{"compound": "CdSbSe2Cl", "space_group": "Pnma", "method": "r²SCAN+rVV10", "ΔHf [eV atom⁻¹]": -0.7}
{"compound": "monoclinic Y₃HfN₄", "space_group": "C2/m, monoclinic", "system": "spin-orbit: if heavy", "method": "Ziman's formula (on r²SCAN's electron-phonon coupling, with PBEsol's spin-orbit correction)", "(1/ρ)(dρ/dT) of the phonon-limited resistivity at 300 K in r2SCAN with any SOC correction [% per K]": 0.476}
{"compound": "orthorhombic Zr₆ON₂", "space_group": "Pnnm, orthorhombic", "system": "(111) face", "method": "DFT (r2SCAN)", "surface energy γ [J m⁻²]": 2.0}
{"compound": "orthorhombic CaSnO₃", "method": "DFT (r2SCAN)", "κL along a at 300 K (BTE, r2SCAN) [W/m-K]": 6.55, "κL along b at 300 K (r2SCAN, phonon BTE) [W/m-K]": 7.07, "phonon thermal conductivity along the c axis at 300 K from r2SCAN Boltzmann transport calculations [W/m-K]": 6.87, "Λ at κ_cum/κL = 0.5 (r2SCAN phonon BTE, 300 K) [nm]": 36.8, "average LTC at 300 K excluding isotope scattering, from r2SCAN Boltzmann transport calculations [W/m-K]": 6.90, "relative weight of four-phonon processes in the scattering of heat-conducting phonons at 300 K (r2SCAN Boltzmann transport) [%]": 13.2, "expt.": "thermal conductivity = 0.0302 W/(cm K) (317.9 K, specimen density 5.08 g/cm3, 0.57% water absorption, second run)"}
{"compound": "HoNiO3", "space_group": "Pnma", "system": "(201) surface", "method": "DFT (r2SCAN)", "surface energy γ [J m⁻²]": 1.6}
{"compound": "Ba4Si23", "space_group": "Pm-3n", "method": "DFT (r2SCAN)", "ΔHf [eV atom⁻¹]": -0.1}
{"compound": "tetragonal NaGaTe₂", "space_group": "I4/mcm, tetragonal", "method": "r²SCAN+rVV10, harmonic", "lowest phonon frequency at cell-doubling wave vectors from r2SCAN (negative values denote imaginary modes) [cm^-1]": 30, "r2SCAN wavenumber of the highest optical mode at Γ excluding the non-analytical term [cm^-1]": 233, "frequency of the lowest-lying optic mode at the Brillouin-zone centre (r²SCAN, imaginary taken as negative) [cm^-1]": 65, "average phonon frequency ⟨ω⟩ calculated with r2SCAN [cm^-1]": 113, "r2SCAN zero-point vibrational energy [meV/atom]": 20.9, "ratio of upper to lower edge energy of the lowest-energy phonon gap with the r2SCAN meta-GGA (taken as 1 if gapless)": 1.04}
{"compound": "tetragonal SrZnPF", "space_group": "P4/nmm, tetragonal", "method": "DFT (r2SCAN)", "V/N [Å³ per atom]": 18, "expt.": "volume = 18.31 Å³/atom (diffraction)"}
{"compound": "triclinic Y₄Al₄O₁₁", "space_group": "P1, triclinic", "method": "DFT (r2SCAN)", "V/N [Å³ per atom]": 11}
{"compound": "rhombohedral ScAlCO", "space_group": "R3̄m, rhombohedral", "system": "temperature: 900, bands: hse06, carriers: electrons, doping: 19", "method": "strained cells' stresses (r²SCAN)", "longitudinal (P-wave) modulus fed into AMSET [GPa]": 358}
{"compound": "triclinic Pt₄Cu₅Al", "space_group": "P1̄, triclinic", "system": "(201) face", "method": "DFT (r2SCAN)", "work function φ [eV]": 5.1}
{"compound": "hexagonal LuBeGe", "space_group": "P6̄m2, hexagonal", "method": "r²SCAN+rVV10", "magnetic moment per atom [μ_B/atom]": 0.0}
{"compound": "ilmenite CdTiO3", "space_group": "R-3", "method": "DD-r²SCANH with spin-orbit coupling", "lowest direct band-to-band transition energy minus band gap in DD-r2SCANH [eV]": 0.10}
{"compound": "triclinic CaSnGeO₅", "space_group": "P1̄, triclinic", "system": "temperature: 300", "method": "DFT (r2SCAN)", "lattice contribution to the thermal conductivity at 300 K, maximized over direction (Boltzmann equation, r2SCAN functional) [W/m-K]": 3.68, "average LTC at 300 K excluding isotope scattering, from r2SCAN Boltzmann transport calculations [W/m-K]": 3.17, "relative weight of four-phonon processes in the scattering of heat-conducting phonons at 300 K (r2SCAN Boltzmann transport) [%]": 16.1, "Λ at κ_cum/κL = 0.5 (r2SCAN phonon BTE, 300 K) [nm]": 17.2, "κL along a at 300 K (BTE, r2SCAN) [W/m-K]": 2.88, "κL along b at 300 K (r2SCAN, phonon BTE) [W/m-K]": 3.35}
{"compound": "barium monoferrite (BaFe2S4)", "space_group": "I4/m", "method": "HSE06 with independent particles, at long wavelengths", "zero-frequency IPA birefringence from the HSE06 band structure": 0.204, "n(0) (HSE06, IPA)": 2.51}
{"compound": "orthorhombic MgGeN₂", "space_group": "Pna2₁, orthorhombic", "system": "temperature: 300, mass of: Mg, mass: 65.4", "method": "Boltzmann equation in r²SCAN, with Mg's mass set to 65.4", "Tr(κph)/3 at T = 300 K from the phonon Boltzmann equation at the r2SCAN level, with one atomic species assigned a different mass [W/m-K]": 56.01, "lattice thermal conductivity along the most conductive direction at 300 K (BTE, r2SCAN, atomic mass of one element changed) [W/m-K]": 57.71, "r2SCAN BTE phonon thermal conductivity κph in the direction of poorest heat conduction at 300 K, with one element assigned a different mass [W/m-K]": 54.26, "ratio of maximum to minimum directional lattice thermal conductivity at 300 K from the Boltzmann transport equation with r2SCAN and an altered atomic mass for one element": 1.06, "κ_lat (avg., isotopically pure, 300 K, r2SCAN-BTE, mass of one element modified) [W/m-K]": 62.53, "average frequency-normalised phonon broadening at 300 K from Boltzmann transport in r2SCAN with a modified mass for one element [%]": 0.50}
{"compound": "Hf2CuGa3", "space_group": "Cm", "system": "(20-1) surface", "method": "DFT (r2SCAN)", "surface energy γ [J m⁻²]": 1.7}
{"compound": "beta-SrSi2", "space_group": "I41/amd", "method": "DFT (r2SCAN)", "clean-limit London penetration depth (r2SCAN, with any spin-orbit correction) [nm]": 64, "clean-limit coherence length (r2SCAN, with any SOC correction) [nm]": 2166, "λ × mean-squared phonon energy [meV²]": 264, "logarithmic average phonon frequency ω_log in r2SCAN, including any spin-orbit correction [meV]": 21.1}
{"compound": "Li2GaAlS4", "space_group": "I-4", "method": "hybrid DFT (HSE06)", "computed VBM–CBM gap [eV]": 4.6}
{"compound": "trigonal TiPt", "space_group": "P3̄m1, trigonal", "method": "DFT (r2SCAN)", "max. atomic moment [Bohr magnetons]": 0.87, "magnetisation μ0M [T]": 0.00, "spin polarization ratio at the Fermi energy (absolute value) [%]": 0.00, "energy of the lowest non-ferromagnetic order relative to the ferromagnetic state [meV per magnetic atom]": -28.9}
{"compound": "rhombohedral InSnSe", "space_group": "R3̄m, rhombohedral", "method": "TASK", "computed VBM–CBM gap [eV]": 0.0}
{"compound": "trigonal BaAs₂O₆", "space_group": "P3̄1m, trigonal", "method": "a model fitted to full electron-phonon transport (PBEsol, on bands fitted to HSE06's)", "optimal orientation-averaged n-type S²σ from a model fitted to full e-ph matrix elements [μW/(cm K²)]": 2.2}
{"compound": "orthorhombic Cd₃Te₂S", "space_group": "Imm2, orthorhombic", "method": "r²SCAN+rVV10", "V/N [Å³ per atom]": 31}
{"compound": "cubic double perovskite Ba₂ZnWO₆", "method": "evGW0", "computed VBM–CBM gap [eV]": 5.1}